- F$_{6}$FeLi$_{2}$ in #12: r²SCAN+U maximum atomic magnetic moment μ$_{max}$ 3.32 μB, μ$_{0M}$ 0.00 T, energy advantage of parallel spin alignment over the best alternative arrangement -2 meV per magnetic atom
- tetragonal copper manganese arsenide in #129: DFT-r2SCAN maximum atomic magnetic moment μ$_{max}$ 3.48 μB, μ$_{0M}$ 0.00 T, modulus of the electron spin polarization P(E$_{F}$) 0.0 %, energy advantage of parallel spin alignment over the best alternative arrangement -111 meV per magnetic atom [measured: MnCuAs (tetragonal Cu2Sb type, P4/nmm): ordered moment 3.6 μB (film, for Mn, 300 K, neutron diffraction)]
- B$_{2}$Co$_{2}$N$_{3}$Y$_{3}$ in #139: DFT-r2SCAN maximum atomic magnetic moment μ$_{max}$ 0.11 μB, μ$_{0M}$ 0.01 T, modulus of the electron spin polarization P(E$_{F}$) 21 %, energy advantage of parallel spin alignment over the best alternative arrangement 1 meV per magnetic atom
- Cl$_{4}$CuMo in #2: r²SCAN+rVV10 maximum atomic magnetic moment μ$_{max}$ 1.67 μB, μ$_{0M}$ 0.00 T, energy advantage of parallel spin alignment over the best alternative arrangement -211 meV per magnetic atom